{"formula": "pašavaite (Pd3Pb2Te2)", "xc": "GGA-PBE", "volume [Å³ per atom]": 24.8, "experiment": "volume = 23.04 Å³/atom (diffraction)"}